crystal; symmetry; system; experiment; functional; remark; result
C3GeSi4; #186; -3% uniaxial deformation along [0001]; -; PBEsol; -; volume 12.3 Å³ per atom
18H-SiC; P3m1; -; SiC (4H): band gap 3.2 eV (approximate value); PBE; -; calculated band gap 2.01 eV
CaO8Ti4; #166; -; -; optB88-vdW; doubtful: it includes the strain energy of another functional's geometry; energy of formation -3.26 eV per atom
Ni12Sn3Sb; Pmm2; -; -; PBEsol; -; calculated band gap 0.00 eV
ZrPtCo2Si4; Pm; at 8 GPa; -; PBEsol; -; "density 8.217 g/cm³; mean distance to the nearest neighbour 2.303 Å; mean distance from the Co site to its first shell of neighbours 2.409 Å"
theta-tantalum nitride; #187; (0001) in-plane biaxial strain of +1.5%; "unstrained TaN (P-6m2): a = 2.938, c = 2.883 Å (diffraction); unstrained TaN (hexagonal): density 14.35 g/cm³ (X-ray)"; PBE; -; "lattice constant a 2.996 Å; lattice constant c 2.885 Å; density 14.43 g/cm³; mean distance to the nearest neighbour 2.252 Å; shortest distance from Ta to its first shell of neighbours 2.252 Å; longest distance from Ta to its first shell of neighbours 2.252 Å"
Mn3SeTe2; #44; with the lattice vectors of Zn3SeTe2; -; PBEsol; -; "mean distance to the nearest neighbour 2.507 Å; mean distance from the Mn site to its 4 nearest neighbours 2.570 Å"
ZrAl3-type MgPd3; -; -; -; PBE; -; density of states within about 0.2 eV of the Fermi level 0.877 states/eV per atom
layered perovskite KLaO4Ti; -; (001) in-plane biaxial strain of -1.6%; -; r2SCAN; -; strain normal to the (001) plane 1.954 %
Co2CuNi; #123; -; -; optB88-vdW; -; energy of formation 0.12 eV per atom
Ti2SiGe; Pmmm; -; -; TPSS; -; density of states within about 0.2 eV of the Fermi level 0.573 states/eV per atom
CrCuTe2; #115; -1% uniaxial deformation along [100]; -; SevenNet-0 (machine-learned potential); -; "energy relative to the unstrained cell 0.251 meV/atom; uniaxial stress, positive in tension -0.269 GPa"
ordered Cd0.5Hg0.5S; #31; -; -; PBEsol; -; "density 6.221 g/cm³; mean distance to the nearest neighbour 2.532 Å; lattice constant a 4.152 Å; lattice constant b 7.169 Å; lattice constant c 6.763 Å; mean distance from the S site to its 4 nearest neighbours 2.538 Å"
Li2HfO3; C2/m; -; -; PBEsol; -; energy relative to the C2/c order 28.32 meV/atom
NaCl-type barium selenide; -; -; static permittivity 10.7; PBEsol; -; static permittivity 13.6
cubic O3SrTa; -; -; -; SevenNet-l3i5 (machine-learned potential); -; volume 13.4 Å³ per atom
boron nitride; #216; -; band gap 6.4 eV (zincblende, 300 K); HSE06@PBE; -; calculated band gap 5.85 eV
NaBiHf2O6; P4mm; -; -; PBEsol; -; mean electron mass 0.96 electron masses
AlGaN5Sc3; #44; +2.25% equibiaxial strain in (010), other strain components zero; -; r2SCAN; -; "energy relative to the unstrained cell 16.96 meV/atom; mean in-plane stress, positive in tension 10.89 GPa"
ZnNiSb2; P-3m1; on the lattice of AuNiSb2; -; r2SCAN; -; "density of states within about 0.2 eV of the Fermi level 0.401 states/eV per atom; mean Fermi velocity 6.037 10⁵ m/s"
GeHf2O6; #21; (100) in-plane biaxial strain of +1%; -; PBE; without LO-TO splitting; top optical phonon 948 cm⁻¹
AlGaIn2O6; #187; (11-20) in-plane biaxial strain of -1%; -; rSCAN; -; mean electron mass 0.26 electron masses
AlBN2; P-6m2; -; -; PBE+D3(BJ); without LO-TO splitting; top optical phonon 1232 cm⁻¹
IPSb2; #156; -; -; LDA; -; density of states within about 0.4 eV of the Fermi level 0.441 states/eV per atom